DFT results

GaAl3N4 (P-4m2), +2% biaxial strain in the (100) plane by EV93 → calculated minimum direct band gap 3.259 eV [measured: Al0.75Ga0.25N (alloy, wurtzite, P63mc): band gap 5.25 eV (film, 300 K, deep-UV photoluminescence)]
Rb2SBr4I2 (C2/m) by hybrid DFT (HSE06) → calculated minimum direct band gap 1.884 eV